[PBE+D3(BJ)] InGaSSe, sheet: theoretical E_gap = 1.30 eV
[PBE+D3(BJ)] NbNI, sheet: formation enthalpy = -0.37 eV/atom
[PET-OMat-S (machine-learned potential)] cubic Laves phase YIr2: formation enthalpy = -0.82 eV/atom [experiment: formation enthalpy -178 kJ/mol (give or take 0.029, by direct-synthesis calorimetry)]
[DFT-PBEsol] cubic BeFeNiSi (space group F-43m, no. 216): D_calc = 6.585 g/cm3, avg. NN distance r_NN = 2.316 angstrom, a = 5.348 angstrom, Ni–neighbour distance averaged over the 8 closest atoms = 2.316 angstrom
[DFT-PBE] orthorhombic PdPb4 (space group Ccce, no. 68): formation enthalpy = -0.11 eV/atom
[GFN1-xTB (tight binding)] Ge (germanium): average volume per atom = 24.4 A^3/atom [experiment: volume 22.63 Å³/atom (298 K, diffraction)]
[CHGNet 0.3.0 (machine-learned potential)] rhombohedral MnFeC2O6 (space group R32, no. 155), 2 + 2 superlattice (remark: not the ground state): G_Hill = 21.85 GPa, Young's modulus E in the Hill approximation = 59.53 GPa, ν_H = 0.362, longitudinal sound velocity v_l (polycrystalline) = 5.263 km/s, transverse acoustic velocity v_T in polycrystalline form = 2.447 km/s, elastic Debye temperature θ_D = 374.7 K
[DFT-PBEsol] monoclinic Pb3CdTe2Se2 (space group P21/m, no. 11), 2 + 2 superlattice: average volume per atom = 29.2 A^3/atom
[PBE+D3] Bi2Te2Se, sheet, two layers, turned 180°, Te over Te: ionization potential (IP) = 5.27 eV
[revPBE] Fe4MnPtPd2 (space group Pmmm), 1 + 1 superlattice: electronic density of states near the Fermi level (within about 0.4 eV) = 1.049 states/eV per atom, DOS spin polarization near E_F = -30.54 %, maximum local spin moment = 2.944 μ_B
[DFT (LDA)] Ge2SbScSe5, sheet, two layers, turned 180°, Se over a deeper Se: bilayer E_bind per unit area = 0.191 J/m²
[PET-OMAD-S (machine-learned potential)] Y2Al2SiGe (space group C2/m), 2 + 2 superlattice: average volume per atom = 19.5 A^3/atom
[LAK] rhombohedral VTiC2 (space group R-3m, no. 166): theoretical E_gap = 0.00 eV
[DFT-PBE] rhombohedral LaYLuAlO6 (space group R3, no. 146), 1 + 1 superlattice: m_e* = 0.56 m₀
[DFT-r2SCAN] cubic RuSi2 (space group Fm-3m, no. 225): electronic density of states near the Fermi level (within about 0.4 eV) = 0.600 states/eV per atom
[WC] Pt2GeSi (space group Pmn21) (remark: doubtful: it includes the strain energy of another functional's geometry): formation enthalpy = -0.57 eV/atom